Q: What does revPBE give for C14 TaMn2?
A: The a is 4.836 Å and the c lattice constant is 7.970 Å.
When TaMn2 (P63/mmc) is measured, a = 4.86, c = 7.94 Å (MgZn2 type (C14)).

Q: What does GGA-PBE give for diaspore (aluminum oxide hydroxide)?
A: The G (polycrystalline average) is 110 GPa, the orientation-averaged Young's modulus is 262 GPa, the orientation-averaged Poisson's ratio is 0.192, the C11 is 302 GPa, the C12 is 88.9 GPa and the C13 is 64.5 GPa.
Experiment gives it a shear modulus of 117.2 GPa (by Brillouin spectroscopy, on a single crystal).

Q: What does optB88-vdW give for Cd2SiO4 (Fddd)?
A: The mean atomic volume is 13 Å^3/atom.

Q: What does r2SCAN+U give for orthorhombic dicalcium ferrite (Pnma, orthorhombic)?
A: The Fe spin moment is 3.89 Bohr magnetons.
In experiments on it, the ordered moment is 4.5 μB (for Fe, 4.2 K).

Q: What does PBE0 give for cubic strontium titanium oxide (Pm-3m, cubic)?
A: The C33 is 358 GPa, the C44 is 127 GPa and the C66 is 127 GPa.
As measured, SrTiO3 (Pm-3m) has a C44 of 120.8 GPa (cubic perovskite, single crystal, 295 K, resonant ultrasound spectroscopy).

Q: What does vdW-DF-cx give for monoclinic GdCd4O(BO3)3 (Cm, monoclinic)?
A: The mean atomic volume is 12 Å^3/atom.
In the lab, GdCd4O(BO3)3 (Cm) shows a volume of 12.04 Å³/atom (293 K, diffraction).

Q: What does revTPSS give for cubic GaV4Se8?
A: The net magnetic moment μ is 0.4 μB per atom.
As measured, GaV4Se8 (rhombohedral lacunar spinel, R3m) has a saturation moment per atom of 0.06462 μB (single crystal, in a saturating field, SQUID magnetometry).

Task: estimate the rev-vdW-DF2 result for alpha-calcium tetraborate.
Answer: theoretical energy gap 5.7 eV

Q: What does HSE06+D3 give for hexagonal Mn3Ge (P63/mmc)?
A: The a is 5.642 Å and the c lattice constant is 4.465 Å.
In experiments on Mn3Ge (P63/mmc), a = 5.347 Å (D0_19, composition Mn3.4Ge).

Q: What does optB86b-vdW give for BaIn2O4 (P21/c)?
A: The theoretical smallest valence-to-conduction band separation at the same k-point is 1.33 eV.
Measurements on BaIn2O4 (P21/c) find a band gap of 2.8 eV (monoclinic, powder, diffuse reflectance).

Task: estimate the PBE0 result for cubic Laves phase GdAl2.
Answer: Gd spin moment 7.26 Bohr magnetons

Task: estimate the r2SCAN+rVV10 result for monoclinic manganese(II) tungstate (P2/c, monoclinic).
Answer: C33 284 GPa, C44 69.6 GPa and C66 43.7 GPa

Q: What does RPBE give for CaGa2O4 (Pna21)?
A: The enthalpy of formation is -2.1 eV atom⁻¹.

Task: estimate the LAK result for tetragonal V5Ge3 (I4/mcm, tetragonal).
Answer: enthalpy of formation -0.4 eV atom⁻¹
As measured, V5Ge3 (I4/mcm) has a formation enthalpy of -331.8 kJ/mol (tetragonal, 298 K).

Task: estimate the r²SCAN result for Th2Se5 (Pbcn).
Answer: enthalpy of formation -1.8 eV atom⁻¹

Q: What does r²SCAN give for scheelite calcium tungsten oxide (remark: without LO-TO splitting)?
A: The highest Γ-point phonon frequency is 925 1/cm.
Experimentally, it has a highest zone-centre phonon of 912 cm⁻¹ (scheelite, quoted from earlier observation).

Q: What does revPBE give for rock-salt EuTe (Fm-3m) (remark: without LO-TO splitting)?
A: The highest Γ-point phonon frequency is 101 1/cm.
As measured, EuTe (Fm-3m) has a highest zone-centre phonon of 109.5 cm⁻¹ (film, 5 K, far-infrared transmission).

Task: estimate the BLYP result for palladium.
Answer: G (polycrystalline average) 30.3 GPa, orientation-averaged Young's modulus 84.6 GPa, orientation-averaged Poisson's ratio 0.394, C11 153 GPa, C12 123 GPa and C13 123 GPa
Experimentally, it has a shear modulus of 48 GPa (polycrystal, 298 K), a Young's modulus of 117 GPa (99.5% purity), a Poisson's ratio of 0.393 (polycrystal, static optical interferometry), a C11 of 222.13 GPa (single crystal, 293 K, ultrasonic) and a C12 of 176 GPa (cubic, single crystal).

Q: What does r²SCAN give for geikielite (magnesium metatitanate) (R-3, rhombohedral)?
A: The a is 5.049 Å and the c lattice constant is 13.859 Å.
Experiment gives it a = 5.054, c = 13.898 Å (ilmenite, ceramic, hexagonal setting, X-ray diffraction).

Q: What does r2SCAN+D4 give for rhombohedral tetraboron carbide (R-3m, rhombohedral)?
A: The enthalpy of formation is 0.0 eV atom⁻¹.
Measurements on it find a formation enthalpy of -71 kJ/mol (298 K).

Task: estimate the rVV10 result for Fe2Ge3 (P-4c2).
Answer: enthalpy of formation 0.0 eV atom⁻¹

Task: estimate the r2SCANh result for 6H-B phase of Ba3NiSb2O9.
Answer: mean atomic volume 14 Å^3/atom
When it is measured, the volume is 14.15 Å³/atom (diffraction).

Q: What does revPBE give for calcite (calcium carbonate)?
A: The enthalpy of formation is -2.2 eV atom⁻¹.
In experiments on CaCO3 (R-3c), the formation enthalpy is -1207.6 kJ/mol, or -2.5032 eV/atom (298 K).

Task: estimate the HSE06 result for table salt.
Answer: enthalpy of formation -1.9 eV atom⁻¹
Experiment gives it a formation enthalpy of -411 kJ/mol (298 K, thermochemical table).

Q: What does DD-RSH-CAM with spin-orbit coupling give for orthorhombic Ag2PdO2 (Immm, orthorhombic) (geometry: r2SCAN)?
A: The theoretical energy gap is 1.1 eV.

Task: estimate the PBE0 result for CuAl2O4 (Fd-3m).
Answer: enthalpy of formation -2.4 eV atom⁻¹
In experiments on it, the formation enthalpy is -1823 kJ/mol (298 K).

Q: What does rev-vdW-DF2 give for monoclinic chromium monosulfide?
A: The mean atomic volume is 14 Å^3/atom.
In the lab, CrS (P63/mmc) shows a volume of 14.81 Å³/atom (diffraction).

Q: What does optB86b-vdW give for jalpaite Ag3CuS2?
A: The enthalpy of formation is -0.1 eV atom⁻¹.

Q: What does SCAN give for PbCuAsS3 (Pmn21)?
A: The mean atomic volume is 23 Å^3/atom.
In the lab, it shows a volume of 22.44 Å³/atom (diffraction).

Q: What does HSE06+D3 give for xenotime thulium orthophosphate?
A: The G (polycrystalline average) is 76.9 GPa, the orientation-averaged Young's modulus is 200 GPa, the orientation-averaged Poisson's ratio is 0.302, the C11 is 322 GPa, the C12 is 34.4 GPa and the C13 is 108 GPa.
Measurements on TmPO4 (I41/amd) find a Young's modulus of 162 GPa (polycrystal, 98% dense) and a Poisson's ratio of 0.303 (polycrystal, 98% dense).

Q: What does HSE06 give for monoclinic zinc diarsenide (P2_1/c, monoclinic)?
A: The enthalpy of formation is -0.2 eV atom⁻¹.
When ZnAs2 (P21/c) is measured, the formation enthalpy is -41.8 kJ/mol (single crystal, 298.15 K).

Q: What does GGA-PBEsol give for potassium blue bronze (K3Mo10O30)?
A: The enthalpy of formation is -2.1 eV atom⁻¹.